α-lanthanum sulfide / optB86b-vdW / lattice constant a 7.551 Å / lattice constant b 4.140 Å / lattice constant c 15.764 Å; vs expt.: a = 7.66, b = 4.22, c = 15.95 Å (diffraction, on the paper's own axes)
CeCu2Si2 (space group I4/mmm) / PBE+D3 / net magnetic moment 0.0 μB/atom